Calculated properties

## Cu₂InCrO₄ [No. 164]
hybrid DFT (HSE06) results
calculated direct band gap: 3.30 eV

## Gd₄TiO₄Se₄ [No. 12]
hybrid DFT (HSE06) results
calculated direct band gap: 1.39 eV
expt.: band gap 0.38 eV (polycrystal, transport gap)

## RbHgSbSe₃ [No. 14]
hybrid DFT (HSE06) results
calculated direct band gap: 2.21 eV
calculated band gap in the presence of spin-orbit coupling: 1.78 eV
calculated direct gap E_g,dir with spin-orbit coupling included: 2.14 eV
expt.: band gap 1.7 eV (powder, diffuse reflectance)

## C₁₄H₁₀ClNO₂ [No. 2]
hybrid DFT (HSE06) results
calculated direct band gap: 4.71 eV
calculated band gap in the presence of spin-orbit coupling: 4.71 eV

## BiPaO₄ [No. 141]
hybrid DFT (HSE06) results
calculated direct band gap: 3.70 eV
calculated band gap in the presence of spin-orbit coupling: 3.32 eV
calculated direct gap E_g,dir with spin-orbit coupling included: 3.46 eV

## MgCd₂I₆ [No. 12]
hybrid DFT (HSE06) results
calculated direct band gap: 3.35 eV
calculated band gap in the presence of spin-orbit coupling: 2.91 eV
calculated direct gap E_g,dir with spin-orbit coupling included: 3.06 eV

## Cs₃AcV₂S₈ [No. 164]
hybrid DFT (HSE06) results
calculated direct band gap: 2.33 eV
calculated band gap in the presence of spin-orbit coupling: 2.25 eV
calculated direct gap E_g,dir with spin-orbit coupling included: 2.31 eV

## C₅H₃BrN₂S [No. 14]
hybrid DFT (HSE06) results
calculated direct band gap: 4.27 eV
calculated band gap in the presence of spin-orbit coupling: 4.23 eV

## C₁₁H₄O₃S₂ [No. 4]
hybrid DFT (HSE06) results
calculated direct band gap: 1.78 eV
calculated band gap in the presence of spin-orbit coupling: 1.78 eV

## Rb₃Re₂OBr₁₀ [No. 139]
hybrid DFT (HSE06) results
calculated direct band gap: 1.13 eV

## In₂CrZr₂S₆ [No. 12]
DFT (r2SCAN) results
calculated direct band gap: 0.25 eV

## NaV₃(PO₄)₃ [No. 46]
hybrid DFT (HSE06) results
calculated direct band gap: 0.26 eV

## Rb₂PbHg₂Te₄ [No. 12]
hybrid DFT (HSE06) results
calculated direct band gap: 1.44 eV
calculated band gap in the presence of spin-orbit coupling: 1.03 eV
calculated direct gap E_g,dir with spin-orbit coupling included: 1.19 eV

## C₇H₃KN₂O₆ [No. 15]
hybrid DFT (HSE06) results
calculated direct band gap: 3.31 eV
calculated band gap in the presence of spin-orbit coupling: 3.31 eV

## BaPdRuO₆ [No. 149]
hybrid DFT (HSE06) results
calculated direct band gap: 0.86 eV

## LaPtCrO₆ [No. 163]
hybrid DFT (HSE06) results
calculated direct band gap: 1.07 eV

## CsBiBe₂Cl₈ [No. 148]
hybrid DFT (HSE06) results
calculated direct band gap: 4.70 eV
calculated band gap in the presence of spin-orbit coupling: 3.37 eV
calculated direct gap E_g,dir with spin-orbit coupling included: 3.37 eV

## Bi₂Se₃ (bismuth triselenide) [No. 11]
hybrid DFT (HSE06) results
calculated direct band gap: 1.46 eV
calculated band gap in the presence of spin-orbit coupling: 0.69 eV
calculated direct gap E_g,dir with spin-orbit coupling included: 0.78 eV
expt.: Bi2Se3 (tetradymite type, R-3m): band gap 0.28 eV; Bi2Se3 (tetradymite, R-3m): band gap 0.27 eV (298 K)

## CaZn₂Si₂O₇·H₂O [No. 41]
GW (G0W0 from r2SCAN) results
calculated direct band gap: 6.83 eV
quasiparticle weight at the valence band maximum: 0.80
Z(CBM): 0.86
calculated band gap in the presence of spin-orbit coupling: 6.78 eV
calculated direct gap E_g,dir with spin-orbit coupling included: 6.83 eV

## In₃SbS₆ [No. 11]
hybrid DFT (HSE06) results
calculated direct band gap: 2.32 eV
calculated band gap in the presence of spin-orbit coupling: 2.25 eV
calculated direct gap E_g,dir with spin-orbit coupling included: 2.28 eV

## Ca₃V₂O₈ (calcium orthovanadate) [No. 12]
hybrid DFT (HSE06) results
calculated direct band gap: 5.25 eV
calculated band gap in the presence of spin-orbit coupling: 5.09 eV
expt.: Ca3V2O8 (R3c): optical gap 3.5 eV (fundamental absorption boundary, optical absorption)

## GeNb₂O₆ [No. 9]
hybrid DFT (HSE06) results
calculated direct band gap: 2.75 eV
calculated band gap in the presence of spin-orbit coupling: 2.68 eV

## CaNiPu₂N₄ [No. 63]
hybrid DFT (HSE06) results
calculated direct band gap: 0.58 eV

## InTe [R-3m]
hybrid DFT (HSE06) results
calculated direct band gap: 0.96 eV
calculated band gap in the presence of spin-orbit coupling: 0.84 eV
calculated direct gap E_g,dir with spin-orbit coupling included: 0.85 eV
expt.: InTe (tetragonal TlSe-type, I4/mcm): band gap 0.4 eV (77 K, scanning tunnelling spectroscopy)